| compound | space group | system | theory | remark | calculated band gap [eV] | observed |
|---|---|---|---|---|---|---|
| NiAu2Pb6 | P-62m | - | DFT (r2SCAN) | - | 0.00 | - |
| Li2ZnSnS4 | I-4 | - | hybrid DFT (HSE06) | - | 3.34 | Li2ZnSnS4 (phase not stated): band gap = 2.87 eV |
| Bi4ZnW3O16 | Ccc2 | - | hybrid DFT (HSE06) | - | 3.31 | - |
| pyrochlore Tl2Nb2O7 | - | - | hybrid DFT (HSE06) | - | 0.00 | - |
| CdGa2SiAs4 | I-4 | - | r²SCAN+rVV10 | - | 0.55 | - |
| CsGaSb2 | P42/mnm | - | hybrid DFT (HSE06) | - | 1.62 | - |
| Ca2Al2S5 | C2/c | - | hybrid DFT (HSE06) | - | 4.44 | - |
| BaNb2O6 (barium metaniobate) | P4 | - | hybrid DFT (HSE06) | - | 3.94 | BaNb2O6 (C2221): band gap = 3.84 eV (powder, diffuse reflectance) |
| CuGaSi2As4 | I-42m | - | DFT (r2SCAN) | - | 0.19 | - |
| Pb3TiO5 | P21 | - | G0W0 with spin-orbit coupling | - | 3.88 | - |
| MgAl2Si10O24 | P1 | - | evGW0 | - | 8.57 | - |
| ZnGaSnSb3 | Imm2 | - | hybrid DFT (HSE06) | - | 0.32 | - |
| Al11V4O24 | R3 | - | hybrid DFT (HSE06) | - | 2.39 | - |
| Ba3Si4Te | I4/mcm | - | HSE06 with spin-orbit coupling | - | 1.28 | - |
| Cs5AsS4F2 | Amm2 | - | DD-r²SCANH with spin-orbit coupling | - | 4.82 | - |
| LiCu2TaO4 | C2/c | - | hybrid DFT (HSE06) | - | 3.45 | - |
| Mg5Ga6SnSe9S6 | P31m | start: r²SCAN | GW (G₀W₀@r²SCAN) | - | 0.86 | - |
| CaIn2As2 | R-3m | - | hybrid DFT (HSE06) | - | 0.38 | - |
| K2AgSb | Cmcm | - | DD-r²SCANH with spin-orbit coupling | - | 2.06 | - |
| ScGe5 | Cmcm | NSP calculation | DFT (r2SCAN) | - | 0.00 | - |
| kesterite-type copper zinc germanium sulfide | - | - | hybrid DFT (HSE06) | - | 1.91 | band gap = 1.85 eV (kesterite, direct) |
| ScVO4 (scandium vanadate) | P-1 | - | hybrid DFT (HSE06) | - | 4.81 | ScVO4 (I41/amd): optical gap = 3.49 eV (77 K, lowest band of the luminescence excitation spectrum) |
| PbLa3Mo6O24 | P1 | - | DD-r²SCANH with spin-orbit coupling | - | 3.08 | - |
| MgWN2 | P63/mmc | - | DD-r²SCANH with spin-orbit coupling | - | 1.61 | - |
| Mg3BeS4 | Pmn21 | - | DD-RSH-CAM | - | 5.68 | - |
| TlGa3Mo3O11 | P63mc | - | hybrid DFT (HSE06) | - | 2.25 | - |
| scheelite-type barium molybdate | - | - | DD-r²SCANH with spin-orbit coupling | - | 7.05 | optical gap = 4.5 eV (scheelite, powder, ball-milled 5 h at 500 rpm, crystallite size 24 nm, UV-Vis absorption) |
| Ca4(SH)(OH)7 | P3m1 | - | r²SCAN+rVV10 | - | 4.25 | - |
| Dy2O2I | P-3m1 | - | hybrid DFT (HSE06) | 4f levels left out | 0.00 | - |
| Mg8ZnSe9 | P3m1 | - | hybrid DFT (HSE06) | - | 2.62 | - |
| Sr12BiTa7O32 | P1 | - | hybrid DFT (HSE06) | - | 3.89 | - |
| BeS (beryllium sulfide) | Cc | - | hybrid DFT (HSE06) | - | 3.37 | BeS (F-43m): band gap = 5.5 eV |